With r²SCAN+rVV10, we obtain for Te2SO7 (space group Pmn21) a computed band gap of 4.1 eV.
With DFT-HSE06, we obtain for a random substitutional alloy of SrSi0.5Ge0.5O3 (space group C2/c) a computed band gap of 5.6 eV.
With DFT-HSE06, we obtain for a random substitutional alloy of YNb0.9Ta0.1O4 (space group C2/c) a computed band gap of 5.2 eV.
Calculations on a random substitutional alloy of Ga0.867Ru0.133As (space group F-43m) with DFT-HSE06 yield a computed band gap of 0.5 eV.
With DFT-HSE06, we obtain for a random alloy of Ni0.75Mg0.25WO4 (space group P2/c) a computed band gap of 4.1 eV.
With DFT-HSE06, we obtain for a random alloy of Cu0.875Ag0.125AlS2 (space group I-42d) a computed band gap of 3.1 eV.
With DFT-HSE06, we obtain for a random alloy of CdSnAs0.75P1.25 (space group I-42d) a computed band gap of 0.9 eV.
With DFT-HSE06, we obtain for a random substitutional alloy of Y0.5Lu1.5O3 (space group Ia-3) a computed band gap of 5.4 eV.
Calculations on a random substitutional alloy of Ag0.367Cu0.633AlO2 (space group R-3m) with DFT-HSE06 yield a computed band gap of 3.1 eV.
Calculations on a random substitutional alloy of Cd0.371Mg0.629Te (space group F-43m) with DFT-HSE06 yield a computed band gap of 2.6 eV.
With DFT-HSE06, we obtain for a random alloy of AgAlTe0.75S1.25 (space group I-42d) a computed band gap of 2.1 eV.
Calculations on a random substitutional alloy of Sr0.5Ca0.5WO4 (space group I41/a) with DFT-HSE06 yield a computed band gap of 5.9 eV.
Calculations on a random substitutional alloy of Bi1.5In0.5Se3 (space group R-3m) with DFT-HSE06 yield a computed band gap of 1.3 eV. When Bi1.5In0.5Se3 (alloy, R-3m) is measured, the band gap is 0.6 eV (film, optical).
With DFT-HSE06, we obtain for a random substitutional alloy of GdTi0.5Cr0.5O3 (space group Pnma) a computed band gap of 1.9 eV.
With DFT-HSE06, we obtain for a random substitutional alloy of Zn0.625Mg0.375Al2O4 (space group Fd-3m) a computed band gap of 6.3 eV.
With DFT-HSE06, we obtain for a random alloy of SrBi1.5Sb0.5O6 (space group P-31m) a computed band gap of 3.0 eV.
Calculations on a random substitutional alloy of La0.875Y0.125VO3 (space group P21/c) with DFT-HSE06 yield a computed band gap of 2.7 eV.
With DFT-HSE06, we obtain for a random substitutional alloy of Be0.967V0.033Te (space group F-43m) a computed band gap of 1.9 eV.
With r²SCAN+rVV10, we obtain for ZnCuSr2 (space group R3m) a computed band gap of 0.0 eV.
Calculations on a random alloy of Ge0.881Ti0.119O2 (space group P42/mnm) with DFT-HSE06 yield a computed band gap of 3.8 eV.
Calculations on a random substitutional alloy of Y4.5In1.5WO12 (space group R-3) with DFT-HSE06 yield a computed band gap of 4.5 eV.
Calculations on a random substitutional alloy of Ag0.1Cu0.9GaO2 (space group R-3m) with DFT-HSE06 yield a computed band gap of 2.4 eV.
With DFT-HSE06, we obtain for a random substitutional alloy of GaN0.927As0.073 (space group F-43m) a computed band gap of 1.7 eV.
With DFT-HSE06, we obtain for a random substitutional alloy of Ba0.25Ca0.75WO4 (space group I41/a) a computed band gap of 5.8 eV.
Calculations on lithium borocarbide (LiBC) (space group P63/mmc) with DFT-r2SCAN yield a computed band gap of 1.1 eV.
Calculations on a random substitutional alloy of Zn1.8Mg0.2PN3 (space group Cmc21) with DFT-HSE06 yield a computed band gap of 4.3 eV.
Calculations on a random substitutional alloy of Lu0.75Sc0.25VO4 (space group I41/amd) with DFT-HSE06 yield a computed band gap of 4.4 eV.
With r²SCAN+U, we obtain for CrF2 (space group P21/c) a computed band gap of 2.0 eV.
Calculations on VMnCuO4 (space group Cmcm) with r²SCAN+U yield a computed band gap of 1.2 eV.
With DFT-HSE06, we obtain for a random alloy of BaAgBi0.5P0.5 (space group P63/mmc) a computed band gap of 0.5 eV.
With DFT-HSE06, we obtain for a random alloy of GdGa0.25Sc0.75O3 (space group Pnma) a computed band gap of 6.3 eV.
Calculations on a random substitutional alloy of AgGaTe1.8S0.2 (space group I-42d) with DFT-HSE06 yield a computed band gap of 1.2 eV.